Simulation summary

DFT-r2SCAN run on CsBrF2 (R-3m) finished: unit-cell parameter a = 5.700 Å, c-axis lattice parameter = 10.08 Å, volumetric mass density = 4.404 g cm⁻³, average nearest-neighbor distance ⟨d_NN⟩ = 2.245 Å, shortest Br–X distance (X in the first shell) = 1.969 Å, longest Br–neighbour distance in the first coordination sphere = 1.969 Å
DFT-r2SCAN run on PdNiCa₂ (Immm, no. 71) (remark: doubtful: the k-mesh, or the interpolation on it, may be too coarse) finished: unit-cell parameter a = 4.879 Å, b = 4.883 Å, c-axis lattice parameter = 6.924 Å
DFT-r2SCAN run on Al₂In₄AsSb₅ (P3m1, no. 156), +2% biaxial strain parallel to (0001) finished: unit-cell parameter a = 4.585 Å, c-axis lattice parameter = 21.75 Å, volumetric mass density = 5.019 g cm⁻³, average nearest-neighbor distance ⟨d_NN⟩ = 2.727 Å, shortest As–X distance (X in the first shell) = 2.651 Å, longest As–neighbour distance in the first coordination sphere = 2.750 Å
DFT-HSE06 run on MgCa₂O₃ (P3̄m1, no. 164) finished: unit-cell parameter a = 3.265 Å, c-axis lattice parameter = 8.014 Å, volumetric mass density = 3.422 g cm⁻³, average nearest-neighbor distance ⟨d_NN⟩ = 2.289 Å
rVV10 run on Hf₃S₄Te₂ (C2/m, no. 12), +1% biaxial strain parallel to (100) finished: unit-cell parameter a = 15.08 Å, b = 3.777 Å, c-axis lattice parameter = 8.995 Å, volumetric mass density = 6.261 g cm⁻³, average nearest-neighbor distance ⟨d_NN⟩ = 2.620 Å, shortest Hf–X distance (X in the first shell) = 2.517 Å
DFT-r2SCAN run on Ba2IrO4 (I4/mmm), -0.5% biaxial strain in the (110) plane finished: unit-cell parameter a = 4.008 Å, c-axis lattice parameter = 13.29 Å, volumetric mass density = 8.259 g cm⁻³, average nearest-neighbor distance ⟨d_NN⟩ = 2.206 Å, shortest Ba–X distance (X in the first shell) = 2.658 Å, longest Ba–neighbour distance in the first coordination sphere = 2.849 Å; vs expt.: unstrained Ba2IrO4 (K2NiF4-type layered perovskite, tetragonal, I4/mmm): a = 4.03, c = 13.333 Å
DFT-r2SCAN run on Sc₂AgAsSe₂ (I4̄m2, no. 119) finished: unit-cell parameter a = 4.319 Å, c-axis lattice parameter = 17.87 Å, volumetric mass density = 4.292 g cm⁻³, average nearest-neighbor distance ⟨d_NN⟩ = 2.600 Å, shortest As–X distance (X in the first shell) = 2.638 Å, longest As–neighbour distance in the first coordination sphere = 2.638 Å
DFT-HSE06 run on In₂Al₂PAsSb₂ (Fmm2, no. 42), uniaxial strain ε = -2% along [100] finished: unit-cell parameter a = 8.342 Å, b = 8.630 Å, c-axis lattice parameter = 12.28 Å, volumetric mass density = 4.757 g cm⁻³, average nearest-neighbor distance ⟨d_NN⟩ = 2.526 Å, shortest P–X distance (X in the first shell) = 2.415 Å
HSE06+D3 run on InSiTe₃ (P3̄1m, no. 162), +0.8% biaxial strain parallel to (0001) finished: unit-cell parameter a = 7.106 Å, c-axis lattice parameter = 7.254 Å, volumetric mass density = 5.504 g cm⁻³, average nearest-neighbor distance ⟨d_NN⟩ = 2.567 Å, shortest Te–X distance (X in the first shell) = 2.508 Å, longest Te–neighbour distance in the first coordination sphere = 2.508 Å
HSE06+D3 run on AgBS2 (C2/c), -1% biaxial strain in the (001) plane finished: unit-cell parameter a = 7.435 Å, b = 9.022 Å, c-axis lattice parameter = 5.188 Å, volumetric mass density = 3.893 g cm⁻³, average nearest-neighbor distance ⟨d_NN⟩ = 2.034 Å, shortest Ag–X distance (X in the first shell) = 2.409 Å
r²SCAN+D3(BJ) run on copper(I) phosphate (P3̄m1, no. 164) finished: unit-cell parameter a = 6.300 Å, volumetric mass density = 5.369 g cm⁻³, average nearest-neighbor distance ⟨d_NN⟩ = 1.704 Å
DFT-HSE06 run on magnesium silicide (Fm3̄m, no. 225) finished: unit-cell parameter a = 6.329 Å, volumetric mass density = 2.009 g cm⁻³, average nearest-neighbor distance ⟨d_NN⟩ = 2.741 Å, shortest Mg–X distance (X in the first shell) = 2.741 Å, longest Mg–neighbour distance in the first coordination sphere = 2.741 Å; vs expt.: a = 6.39 Å (fluorite, X-ray powder diffraction), density = 1.998 g/cm³ (antifluorite)